- orthorhombic ordered Ga0.2In0.8P0.4As0.6 (Imm2), under biaxial strain of +1% in the (001) plane: DFT-PBEsol (remark: without LO-TO splitting) maximum zone-center phonon frequency (no LO-TO splitting) 315 1/cm
- monoclinic Bi3SbO2Se4 (Cm): DFT-r2SCAN (remark: without LO-TO splitting) maximum zone-center phonon frequency (no LO-TO splitting) 543 1/cm
- monoclinic Ba2Sr2AsSbI2 (P2/m), using the Ba2Sr2AsSbBr2 cell parameters: MACE-MPA-0 (machine-learned potential) (remark: without LO-TO splitting) maximum zone-center phonon frequency (no LO-TO splitting) 145 1/cm
- orthorhombic BaSr2O3 (Immm): AM05 (remark: without LO-TO splitting) maximum zone-center phonon frequency (no LO-TO splitting) 350 1/cm
- MgNb2Si2 (P4/mbm): DFT-PBEsol (remark: without LO-TO splitting) maximum zone-center phonon frequency (no LO-TO splitting) 457 1/cm
- monoclinic Mo3Se4TeS (Cm): rVV10 (remark: without LO-TO splitting) maximum zone-center phonon frequency (no LO-TO splitting) 396 1/cm
- rhombohedral Na2HfTeO6 (R-3): DFT-r2SCAN (remark: without LO-TO splitting) maximum zone-center phonon frequency (no LO-TO splitting) 866 1/cm
- tetragonal CdSc2O4 (P-42m), using the CdGa2O4 cell parameters: DFT-r2SCAN (remark: without LO-TO splitting) maximum zone-center phonon frequency (no LO-TO splitting) 702 1/cm
- rhombohedral ordered GaP0.2As0.4Sb0.4 (R3m): DFT-PBEsol (remark: without LO-TO splitting) maximum zone-center phonon frequency (no LO-TO splitting) 339 1/cm
- rhombohedral CaHOF (R3m), (0001) in-plane biaxial strain of +1.6%, no out-of-plane cell relaxation: DFT-r2SCAN (remark: without LO-TO splitting) maximum zone-center phonon frequency (no LO-TO splitting) 3674 1/cm
- trigonal CsAg2ScP2O8 (P-3m1), using the CsK2ScP2O8 cell parameters: DFT-HSE06 (remark: without LO-TO splitting) maximum zone-center phonon frequency (no LO-TO splitting) 1108 1/cm
- 3C-SiC, under biaxial strain of +1% in the (110) plane: DFT-r2SCAN (remark: without LO-TO splitting) maximum zone-center phonon frequency (no LO-TO splitting) 791 1/cm; vs observed: unstrained SiC (3C (zinc blende), F-43m): highest zone-centre phonon = 797.5 cm⁻¹ (292 K, FTIR reflectance)
- orthorhombic CuBiTe (Pmn2_1): SevenNet-0 (machine-learned potential) (remark: doubtful: it relaxed to a cell whose proportions differ from the given one's by over 8%; without LO-TO splitting) maximum zone-center phonon frequency (no LO-TO splitting) 140 1/cm
- Cs2SrCdBi2 (P-4m2): DFT-PBEsol (remark: without LO-TO splitting) maximum zone-center phonon frequency (no LO-TO splitting) 140 1/cm
- VCoSi (F-43m), +2.4% biaxial strain in the (001) plane, other dimensions held: DFT-PBEsol (remark: without LO-TO splitting) maximum zone-center phonon frequency (no LO-TO splitting) 355 1/cm
- monoclinic C2H6Zn (P2_1/c), at 0.5 GPa: HSE06+D3 (remark: without LO-TO splitting) maximum zone-center phonon frequency (no LO-TO splitting) 3129 1/cm
- monoclinic MgY4Se7 (Cm), +1% axial strain in the [010] direction: DFT-PBEsol (remark: without LO-TO splitting) maximum zone-center phonon frequency (no LO-TO splitting) 247 1/cm
- cubic NbMn4In (F-43m): HSE12s (remark: without LO-TO splitting) maximum zone-center phonon frequency (no LO-TO splitting) 362 1/cm
- tetragonal RbNa2TeH (P4/mmm): DFT-PBEsol (remark: doubtful; without LO-TO splitting) maximum zone-center phonon frequency (no LO-TO splitting) 916 1/cm
- cubic K2SrOsO6 (Fm-3m): DFT-PBEsol (remark: without LO-TO splitting) maximum zone-center phonon frequency (no LO-TO splitting) 850 1/cm
- tetragonal HfAu2Mg (P4/mmm): DFT-HSE06 (remark: without LO-TO splitting) maximum zone-center phonon frequency (no LO-TO splitting) 229 1/cm
- ZnIn2SnN4 (I-4), on the lattice of ZnGa2SnN4: DFT-r2SCAN (remark: without LO-TO splitting) maximum zone-center phonon frequency (no LO-TO splitting) 760 1/cm
- Ca3SnSe4 (Cmmm): DFT-r2SCAN (remark: without LO-TO splitting) maximum zone-center phonon frequency (no LO-TO splitting) 236 1/cm
- laitakarite (Bi4Se3) (R-3m), -3% uniaxial strain along [1-100]: GFN1-xTB (tight binding) (remark: without LO-TO splitting) maximum zone-center phonon frequency (no LO-TO splitting) 193 1/cm
- monoclinic Ag2SiSe3 (C2/c): PET-OMat-S (machine-learned potential) (remark: without LO-TO splitting) maximum zone-center phonon frequency (no LO-TO splitting) 409 1/cm
- tetragonal Ag4SnSb (P4/mmm), under biaxial strain of +1% in the (110) plane: DFT-HSE06 (remark: doubtful: the k-mesh, or the interpolation on it, may be too coarse; without LO-TO splitting) maximum zone-center phonon frequency (no LO-TO splitting) 139 1/cm
- tetragonal Ta4Nb3 (I4/mmm): DFT-r2SCAN (remark: without LO-TO splitting) maximum zone-center phonon frequency (no LO-TO splitting) 197 1/cm
- hexagonal ZrPd2In (P6_3/mmc): PET-OMAD-S (machine-learned potential) (remark: without LO-TO splitting) maximum zone-center phonon frequency (no LO-TO splitting) 203 1/cm
- orthorhombic Ni2CuAl (Pmmm): DFT-HSE06 (remark: without LO-TO splitting) maximum zone-center phonon frequency (no LO-TO splitting) 327 1/cm
- CrB-type ZrAl: PET-OMAD-S (machine-learned potential) (remark: without LO-TO splitting) maximum zone-center phonon frequency (no LO-TO splitting) 381 1/cm
- tetragonal MoZn2Al (P4/mmm), shear strain of +4.5% between the [100] and [001] directions: HISS (remark: without LO-TO splitting) maximum zone-center phonon frequency (no LO-TO splitting) 344 1/cm
- SrAgO2 (P4/mmm), +1.6% uniaxial strain along [001], other dimensions held: SevenNet-l3i5 (machine-learned potential) (remark: without LO-TO splitting) maximum zone-center phonon frequency (no LO-TO splitting) 529 1/cm